DFT results

Crystal, Space group, System, Method, Volume [Å³/atom], expt.
PbV₂O₆ (lead metavanadate), C222, -, MACE-MPA-0 (machine-learned potential), 15.9, -
CaScLi₂Ga₂ intermetallic, P3̄m1, "biaxial ε∥ = +3%, (0001) plane", r2SCAN meta-GGA, 21.7, -
MgCdHg₂Se₄ (magnesium cadmium mercury selenide), P3m1, -, DFT (PBEsol), 28.0, -
Ag2ZnSiO4, I-42m, -, r2SCAN meta-GGA, 12.8, Ag2ZnSiO4 (Pc): volume = 12.98 Å³/atom (diffraction)
In₄Al₂PSb₅, P3m1, -, DFT-LDA, 30.4, -
wurtzite BeO, P63mc, -1.5% biaxial strain in the (11-20) plane, Tersoff (force field), 7.2, unstrained BeO (P63mc): volume = 6.90 Å³/atom (diffraction)
TaRuCo intermetallic, P6₃/mmc, -3% [0001] uniaxial strain, HSE06 hybrid DFT, 13.2, -
Ba2SrMg, Cmmm, -, DFT (PBEsol), 47.7, -
L12 LaSn3, Pm-3m, -, HSE06 hybrid DFT, 27.5, volume = 27.34 Å³/atom (diffraction)
CsRb₅Au₂Br₄ (cesium rubidium gold bromide), C2/m, -, DFT (PBEsol), 41.3, -
Tl₂KGaF₆ (thallium potassium gallium fluoride), Fm3̄m, -, r2SCAN meta-GGA, 16.9, -
LaCrO₄ (lanthanum chromate(V)), I4₁/a, -, HSE06 hybrid DFT, 13.3, -
Zr₄Ti₄Si₃Ge, I4mm, -, r2SCAN+D3(BJ), 17.4, -
NbS, P-6m2, -1% biaxial strain in the (10-10) plane, r2SCAN+rVV10, 15.3, unstrained NbS (P-6m2): volume = 15.55 Å³/atom (diffraction)
CdHg₃Te₄ (cadmium mercury telluride), R3m, -, Stillinger-Weber (force field), 33.8, -
Mg₂PdO₄ (magnesium palladium oxide), Cmmm, -, SCAN+rVV10, 10.6, -